Calculated properties

When LaAgF4 (P4/mmm, tetragonal) is calculated with PBEsol, the calculated min. direct gap is 2.650 eV.
We ran DD-RSH-CAM on SrY2O4 (Fd-3m, cubic) and found that its calculated min. direct gap is 7.116 eV. In experiments on SrY2O4 (Pnma), the band gap is 6.1 eV (vacuum-ultraviolet reflectance).
When Ga3AlAsSb3 (Pmm2, orthorhombic) (+2.4% biaxial strain parallel to (100), zero out-of-plane strain) is calculated with HSE06, the calculated min. direct gap is 0.516 eV, the E(ε) − E(0) is 14.10 meV atom⁻¹ and the average in-plane stress (tensile positive) is 3.127 GPa.
When GeTiO4 (Cmmm, orthorhombic) is calculated with HSEsol, the calculated min. direct gap is 2.784 eV.
We ran r2SCAN on Zn2PN3 (Cmc21) (-1% biaxial strain in the (010) plane) and found that its calculated min. direct gap is 3.908 eV.
When Ba2HFI2 (P-4m2, tetragonal) (in the unit cell of Ba2HFBr2) is calculated with HSE06, the calculated min. direct gap is 4.348 eV.
We ran HSE06 on GeO (P63mc, hexagonal) and found that its calculated min. direct gap is 2.921 eV.
We ran HSE06 on Ga2SiSe (I-42d) and found that its calculated min. direct gap is 1.846 eV.